First-principles data

tetragonal Y4Te4I in I4/m, no. 87, compare: mixture; DFT (LDA); LDA-calculated energy gap 0.00 eV
tetragonal PdSe in P42/mbc, no. 135; DFT (r2SCAN); magnetic moment per atom 0.00 μ_B/atom
MgGaCrO4 in Imma; DFT (r2SCAN); heat of formation -2.50 eV/atom
orthorhombic NiPbBi2 in Pnma, no. 62, (102)-oriented surface, treated as non-magnetic; DFT (PBEsol); surface energy 0.30 J/m²
cubic Mg6SbAsN2 in Fm-3m, no. 225; r2SCAN+rVV10; G-modulus 75 GPa; elastic modulus (E) 178 GPa
monoclinic PbAl4O7 in C2/c, no. 15; DFT (r2SCAN); ρ 4.46 g/cm3; decomposition energy (negative if stable) 32 meV atom⁻¹; cohesive energy per atom 6.02 eV/atom
monoclinic Ba2TiO4; DFT (r2SCAN); mean atomic volume 17.8 Å3/atom; vs measured: volume = 17.61 Å³/atom (diffraction)
monoclinic MnSn3O8 in P21/c, no. 14; r2SCAN+rVV10; heat of formation -1.95 eV/atom
Na2SiO3 in Cc; hybrid DFT (HSE06); calculated energy gap 5.70 eV
tetragonal ScZr11N16 in P-4, no. 81; DFT (r2SCAN); magnetic moment per atom 0.00 μ_B/atom
monoclinic Sr3ZrSi2O9 in P21/c, no. 14; DFT (r2SCAN); bulk modulus 101 GPa
orthorhombic CuTaO3 in Pnma, no. 62; a learned potential, on a structure that the potential relaxed and DFT didn't; mean atomic volume of the structure optimised with a machine-learned potential and not with DFT 11.11 Å3/atom; MLIP formation energy (MLIP-relaxed structure, no DFT relaxation) -2.265 eV/atom; energy relative to competing phases from a machine-learning potential, on a geometry optimized with the potential but not with DFT 62 meV atom⁻¹
cubic Ni9Al4Si12 in F-43m, no. 216; DFT (r2SCAN); G-modulus 83 GPa; elastic modulus (E) 214 GPa
SrLa12Sn2TcO24 in P1; DFT (r2SCAN); mean atomic volume 17.4 Å3/atom
hexagonal CaInN in P63mc, no. 186, (11-20)-oriented surface; DFT (r2SCAN); surface energy 0.94 J/m²
monoclinic ZnSCl2 in C2, no. 5; PBE0; mean atomic volume 35.4 Å3/atom
Zn2Sb3I in C2/c; r2SCAN+rVV10; bulk modulus 38 GPa
monoclinic Sr5Au2O7 in C2/m, no. 12; DFT (r2SCAN); ρ 6.82 g/cm3; decomposition energy (negative if stable) 91 meV atom⁻¹; cohesive energy per atom 4.74 eV/atom
tetragonal CaCdSn2As4 in I-4, no. 82; r2SCANh; calculated energy gap 0.96 eV
orthorhombic WMo2Ni3Pd3 in Ama2, no. 40; DFT (r2SCAN); G-modulus 77 GPa; elastic modulus (E) 210 GPa
monoclinic Li2HgGaAlS5 in C2, no. 5; DFT (r2SCAN); G-modulus 22 GPa; elastic modulus (E) 57 GPa
tetragonal InGa4N5 in I-4, no. 82; TASK; calculated offset of the lowest direct gap above the band gap from the TASK meta-GGA 0.00 eV
Cu2ScGaO4 in P2/m; hybrid DFT (HSE06); heat of formation -1.95 eV/atom
monoclinic BeB10C4 in C2, no. 5, (20-1)-oriented surface; DFT (r2SCAN); surface energy 2.03 J/m²
cubic TcGe in P213, no. 198; DFT (r2SCAN); G-modulus 92 GPa; elastic modulus (E) 241 GPa
cubic La3ScO in Pm-3m, no. 221, (211)-oriented surface; r2SCAN+rVV10; surface energy 1.21 J/m²
tetragonal Cs2Zr9Ru12Al5Sn2 in P-4m2, no. 115; DFT (PBEsol); surface energy of the most stable facet and termination 0.02 J/m²; work function ϕ of the energetically favoured termination of the easiest-to-form crystal face 1.58 eV
Ta2RuOs in Fm-3m, (110) surface; r2SCAN+rVV10; work function Φ 4.59 eV
monoclinic Sc4Hf2N5 in C2/m, no. 12; DFT (r2SCAN); heat of formation -1.95 eV/atom
hexagonal UB2 in P6/mmm, no. 191; DFT (r2SCAN); mean atomic volume 11.1 Å3/atom; vs measured: volume = 11.28 Å³/atom (diffraction)
triclinic MgAl2Si10O24 in P1, no. 1; DFT (r2SCAN); ρ 1.54 g/cm3; decomposition energy (negative if stable) 87 meV atom⁻¹; cohesive energy per atom 6.33 eV/atom
trigonal NaCaLa4Pt6As6 in P-3m1, no. 164, neutral lanthanum vacancy; DFT (r2SCAN); change in total cell magnetization due to one vacancy 0.00 μ_B